Simulation summary

Mn$_2$Co$_3$Al [Cmmm]
functional: HSE06
remark: doubtful
minimum optical phonon frequency ω$_{min}$ at the Γ point (imaginary modes negative): 59.11 cm^-1

TiTaNbC$_3$ [P$\bar{3}$m1]
functional: PET-OMat-S (machine-learned potential)
C44: 196.4 GPa
ν (Hill average): 0.238
longitudinal acoustic velocity (polycrystalline average): 7.556 km/s
transverse sound velocity v$_t$ of the polycrystalline aggregate: 4.433 km/s
Debye characteristic temperature from elastic data: 658.5 K

YPd$_2$Al$_3$ [P6/mmm], -1.5% biaxial strain in the (10-10) plane
functional: PBEsol
minimum optical phonon frequency ω$_{min}$ at the Γ point (imaginary modes negative): 110.9 cm^-1

Sr$_4$Zn$_3$HgAs$_4$ [P1]
functional: PBEsol
remark: doubtful: the gap is so narrow that the bands may be inverted
harmonic mean of the directional hole effective masses: 0.542 m_e

CF$_5$NS$_2$ [P$\bar{1}$]
functional: r2SCAN+D3(BJ)
minimum optical phonon frequency ω$_{min}$ at the Γ point (imaginary modes negative): 31.81 cm^-1

Ca$_2$AgIn [P4/mmm]
functional: PET-OMat-S (machine-learned potential)
remark: without LO-TO splitting
maximum zone-center phonon frequency (no LO-TO splitting): 184 cm^-1

BeZnGe$_2$As$_4$ [I$\bar{4}$]
functional: r2SCAN
average volume per atom: 21.1 Å3/atom

hcp hafnium metal
functional: TPSS
computed band gap: 0.00 eV
expt.: band gap 0 eV (a metal, no gap)

GdSbO4 [P2/c]
functional: r2SCAN
CBM effective mass: 0.43 m_e

Ga$_4$B$_2$As$_3$Sb$_3$ [P3m1], +0.5% biaxial strain in the (0001) plane
functional: MACE-MPA-0 (machine-learned potential)
average volume per atom: 23.2 Å3/atom

KAuS$_2$ [P4/mbm]
functional: HSE06
computed E$_g$^dir: 2.511 eV
harmonic mean of the directional hole effective masses: 2.145 m_e

GaAl$_2$As$_3$ [P3m1], +2% biaxial strain in the (10-10) plane
functional: HSE06
computed E$_g$^dir: 1.727 eV

InAu$_2$AsS$_4$ [P1], at 6 GPa
functional: HISS
computed band gap: 1.24 eV

KInSe$_2$ [P$\bar{3}$m1], on the lattice of KScSe2
functional: PBEsol
low-frequency dielectric constant: 13.4

Cd$_2$GaBiO$_6$ [R3]
functional: MACE-MPA-0 (machine-learned potential)
shear modulus (VRH average): 50.00 GPa
Young's modulus (Voigt–Reuss–Hill average): 133.7 GPa
C11: 243.7 GPa
C12: 129.6 GPa
C13: 91.54 GPa
C33: 161.6 GPa

ordered PbSe$_{0.5}$S$_{1.5}$ [Fmm2]
functional: r2SCAN
highest Γ-point phonon frequency of the simulation cell: 477.3 cm^-1

Ba2N2H [C2/c]
functional: r2SCAN
minimum distance from N to its nearest neighbors: 1.279 angstrom
largest N–ligand distance in the first coordination shell: 1.279 angstrom

RbAsCl$_2$F$_2$ [C2]
functional: PET-MAD-S 1.6 (machine-learned potential)
average volume per atom: 29.3 Å3/atom

Ti$_2$MoCu [P4/mmm], on the lattice of Ti2MoAl
functional: r2SCAN
ρλ perpendicular to the c-axis: 8.972 10⁻¹⁶ Ω m²
c-axis resistivity scaling figure of merit (ρ$_{0λ}$): 9.989 10⁻¹⁶ Ω m²

ScGeSe3 [Cmc21], +1% biaxial strain in the (010) plane, other dimensions held
functional: rVV10
D(E) averaged from about 0.2 eV below to about 0.2 eV above E$_F$: 0.346 states/eV per atom
energy relative to the unstrained structure: 1.793 meV per atom
average in-plane stress (tensile positive): 1.126 GPa

AgLaO2 [R-3m]
functional: PET-MAD-S 1.6 (machine-learned potential)
average volume per atom: 19.3 Å3/atom

ordered Ba$_{0.25}$Ca$_{0.75}$S [Cmmm]
functional: PET-OMAD-S+D3(BJ) (machine-learned potential)
shear modulus (VRH average): 35.85 GPa
Young's modulus (Voigt–Reuss–Hill average): 89.35 GPa
highest Γ-point phonon frequency of the simulation cell: 284.6 cm^-1
ν (Hill average): 0.246
longitudinal acoustic velocity (polycrystalline average): 5.629 km/s
transverse sound velocity v$_t$ of the polycrystalline aggregate: 3.267 km/s

PbSi$_3$CGe$_3$ [Amm2]
functional: PET-OMAD-S (machine-learned potential)
remark: without LO-TO splitting
maximum zone-center phonon frequency (no LO-TO splitting): 623 cm^-1

Na$_2$YLiI$_5$Br [P1]
functional: TM
computed E$_g$^dir: 3.590 eV